First-principles data

LiMoP$_{2}$O$_{7}$ (P1, No. 1) by r2SCAN+U (remark: the magnetic order is undecided) => magnetization M 0.3 μ_B/atom
sodium magnesium nitride NaMgN (P2$_{1}$3, No. 198) by HSE06 => calculated smallest direct band-gap energy E$_{g}$,dir 1.31 eV
Na2CoOTe (Ima2) by r2SCAN => largest atom-resolved magnetic moment 2.24 μ_B, magnetic polarization J 0.00 T, energy advantage of parallel spin alignment over the best alternative arrangement -79 meV per magnetic atom
PaSe2Br (P21/m) by optB86b-vdW => ρ$_{calc}$ 7.08 g cm⁻³, E$_{compound}$ − E$_{competing}$ phases -14 meV atom⁻¹
V-Fe-Ni-Zn compound VFeNiZn (F-43m, No. 216), double counting: fixed, kelvin: 600 by PBEsol+DMFT at 600 K with a fixed double counting, paramagnetic => paramagnetic DMFT band gap 0.0 eV, correlation-induced mass enhancement calculated with DMFT 1.7, γ$_{DMFT}$ per f.u. 18.9 mJ/(mol K²), largest PM-state long-lived site magnetic moment along one axis calculated with DMFT 0.7 μ_B, maximum DMFT instantaneous local moment √⟨m_z²⟩ 1.88 μ_B
copper chromium fluoride CuCrF$_{6}$ (R32, No. 155) by r2SCAN+U => ρ$_{calc}$ 4.26 g cm⁻³, E$_{compound}$ − E$_{competing}$ phases 8 meV atom⁻¹
copper hafnium bromide Cu$_{2}$HfBr$_{6}$ (R-3, No. 148) by HSE06 => calculated smallest direct band-gap energy E$_{g}$,dir 3.25 eV
vacancy-ordered double perovskite Rb2MnCl6 (Fm-3m) by PBE => volume per atom 29 A^3/atom; vs experiment: volume 26.45 Å³/atom (diffraction)
magnesium cobalt ruthenium antimonide MgCoRuSb (F-43m, No. 216) by r2SCAN => ρ$_{calc}$ 8.59 g cm⁻³, E$_{compound}$ − E$_{competing}$ phases 198 meV atom⁻¹, cohesive energy (E$_{coh}$) 3.89 eV/atom, electronic DOS g(E$_{F}$) 0.23 per eV per atom
Y-Fe-Co compound YFe$_{2}$Co$_{3}$ (Cmmm, No. 65) by r2SCAN => largest atom-resolved magnetic moment 2.90 μ_B, magnetic polarization J 1.35 T, abs(P(E$_{F}$)) 48 %, energy advantage of parallel spin alignment over the best alternative arrangement 133 meV per magnetic atom
lithium cobalt vanadium sulfide LiCo$_{2}$VS$_{4}$ (Fmm2, No. 42) by r2SCAN => ρ$_{calc}$ 3.21 g cm⁻³, E$_{compound}$ − E$_{competing}$ phases 64 meV atom⁻¹, cohesive energy (E$_{coh}$) 4.31 eV/atom
cesium potassium chromium telluride CsKCr$_{2}$Te$_{4}$ (R-3m, No. 166) by r2SCAN => calculated E$_{g}$ 0.8 eV
nickel iron chloride Ni$_{2}$FeCl$_{6}$ (P4$_{2}$/mnm, No. 136) by r2SCAN+U => largest atom-resolved magnetic moment 3.60 μ_B, magnetic polarization J 0.00 T, energy advantage of parallel spin alignment over the best alternative arrangement -38 meV per magnetic atom
sodium niobium oxide NaNbO$_{2}$ (P-6m2, No. 187), neutral missing Na atom, Na-rich chemical potentials by r2SCAN => formation energy 0.8 eV
rubidium chromium iodide RbCrI$_{3}$ (P-1, No. 2) by r2SCAN+rVV10 => energy advantage of parallel spin alignment over the best alternative arrangement -3 meV per magnetic atom
cesium thallium trichloride (Fm-3m, No. 225) by DD-RSH-CAM with spin-orbit coupling => calculated E$_{g}$ 2.3 eV; vs experiment: CsTlCl3 (perovskite): optical gap 2.5 eV (approximate value)